First-principles data

We ran HSEsol on Zr2WNi in P4/mmm, No. 123 and found that its calculated energy gap is 0.00 eV.

We ran DFT (PBEsol) on MgZnC2N4 in R-3m (2 + 2 superlattice) and found that its average volume per atom is 10.7 Å³ per atom.

We ran hybrid DFT (HSE06) on Sn2Ge2SSe3 in R3m, No. 160 and found that its average volume per atom is 25.0 Å³ per atom.

We ran DFT (r2SCAN) on BaSr2CaTe4 in P2/m, No. 10 and found that its shortest Te–X distance (X in the first shell) is 3.305 Å and its longest Te bond length in the first coordination shell is 3.425 Å.

When SnTiSiGeO7 in P1, No. 1 is calculated with DFT (r2SCAN), the ΔHf is -2.39 eV per atom.

Measurements on MgCO3 (R-3c) at ambient pressure find a highest zone-centre phonon of 1446 cm⁻¹ (single crystal, Raman). We ran DFT (PBEsol) on magnesite (MgCO3) in R-3c (at 5 GPa) (remark: without LO-TO splitting) and found that its highest phonon wavenumber at q = 0 (without LO–TO splitting) is 1472 1/cm.

We ran DFT (r2SCAN) on Ir4NiSi2 in R-3m, No. 166 (+1.5% isotropic strain within the (0001) plane) and found that its density of states within about 0.2 eV of the Fermi energy is 0.575 states/eV per atom, its E_strained − E_unstrained is 9.287 meV atom⁻¹ and its average in-plane normal stress (+ tensile, − compressive) is 7.143 GPa.

When Mg3ZnSe4 in R-3m, No. 166 (at p = 2.5 GPa) is calculated with DFT (PBEsol) (remark: without LO-TO splitting), the highest phonon wavenumber at q = 0 (without LO–TO splitting) is 339 1/cm.